Simulation summary

Formula & Space group & Case & Functional & Remark & Result & lab value \\
\hline
Ca2AlSiI & R3m & - & r2SCAN+rVV10 & - & calculated density 3.27 g cm⁻³; E_compound − E_competing phases 38 meV atom⁻¹; crystal binding energy relative to isolated atoms 3.76 eV/atom; Fermi-level density of states 0.15 per eV per atom & - \\
LiBaIrH6 & R3m & - & r²SCAN & without LO-TO splitting & highest optical phonon frequency at Γ 2071 cm-1 & - \\
ThIn2 & P6/mmm & - & PBE & - & mean atomic volume 27.2 Å³/atom & - \\
KTaTe2 & P-6m2 & - & HSE06+D3 & - & calculated band gap 1.01 eV & - \\
silver orthosilicate & I-4m2 & temperature: 300 & Boltzmann equation in PET-MAD, on a structure that the potential relaxed and DFT didn't & - & proportion of lattice thermal conductivity due to interband phonon tunnelling at 300 K (Boltzmann transport, machine-learned interatomic potential) 17 %; Γ_4ph/Γ_total of heat-carrying modes (300 K, BTE, ML potential) 27 %; mean free path above which phonons carry half of the heat at 300 K (Boltzmann transport, machine-learned potential) 5.6 nm & - \\
AuScO2 & R-3m & - & r2SCAN, averaged at 300 K & - & average hole effective mass 0.49 m_0 & - \\
Cs2LiAlF6 & R-3m & - & r²SCAN & - & formation enthalpy -3.44 eV/atom & - \\
ordered SbI1.5Cl1.5 & R3 & - & HSE06 & - & calculated minimum direct band gap 3.35 eV & - \\
Ca2Pd2Zn & Immm & element: Zn & r2SCAN, harmonic & - & lowest zone-centre optical mode frequency calculated with r2SCAN (negative if imaginary) 95 cm-1; maximum Γ-point phonon frequency ω_max (r²SCAN, no non-analytic term correction) 209 cm-1; DFT (r2SCAN) frequency of the lowest-lying period-doubling lattice mode (imaginary taken as negative) 55 cm-1; largest imaginary phonon frequency (r2SCAN, given as negative, 0 if none) 0 cm-1; maximum phonon wavenumber at the r2SCAN level 225 cm-1; avg. phonon freq. (DFT, r2SCAN) 133 cm-1 & - \\
Li3BaCd2P3 & R3m & - & HSE06 & - & calculated band gap 1.49 eV & - \\
SnF & R-3m & - & vdW-DF-cx & - & formation enthalpy -1.51 eV/atom & - \\
MoZn9 & R3m & - & a learned potential, Reuss's bound at 300 K, on a structure that the potential relaxed and DFT didn't & - & bulk modulus in the Reuss approximation at 300 K computed with a machine-learned force field 88.5 GPa & - \\
RbCu2Si & R-3m & - & r²SCAN & - & ρ(300 K) for 8 nm × 8 nm wire from r2SCAN 21.7 μΩ-cm & - \\
KHSe & P4mm & - & r2SCAN+rVV10 & - & net magnetic moment μ 0.00 μ_B/atom & - \\
Zr3Ga & I-4 & - & PBE & - & mean atomic volume 21.4 Å³/atom & - \\
Ni2BeSi2 & P-3m1 & - & PBEsol, from the Fermi surface & - & mean plasma energy ħω_p 5.26 eV & - \\
Na2(N3)Cl & R-3m & - & r²SCAN & - & formation enthalpy -0.77 eV/atom & - \\
CoRh(BO3)2 & R-3 & - & r²SCAN & - & formation enthalpy -1.83 eV/atom & - \\
ZrPtGa & F-43m & - & r²SCAN & - & maximum local magnetic moment 0.30 μB; saturation magnetization 0.19 T; absolute value of the spin polarization at EF 89 %; FM stabilisation energy against the most favourable competing order 39 meV per magnetic atom & - \\
barium thorate & P4/mbm & - & r²SCAN & - & mean atomic volume 18.4 Å³/atom & BaThO3 (Pm-3m): volume 17.98 Å³/atom (diffraction) \\
MgNb2W2O12 & R3 & - & r²SCAN & - & high-frequency relative permittivity 5.43; frequency of the lowest Γ-point optical mode 78 cm-1; highest phonon frequency at Γ with the non-analytical term correction 1017 cm-1; mean polar phonon frequency 87 cm-1 & - \\
LiPd2H & I4/mmm & - & PBEsol & - & formation enthalpy -0.34 eV/atom & - \\
GaSeBr & R3m & - & HSE06+D3 & - & calculated minimum direct band gap 2.72 eV; calculated density 4.77 g cm⁻³ & GaSeBr (phase not stated): density 3.96 g/cm³ \\
half-Heusler TaPtGa & - & - & HSE06 & - & net magnetic moment μ 0.00 μ_B/atom & - \\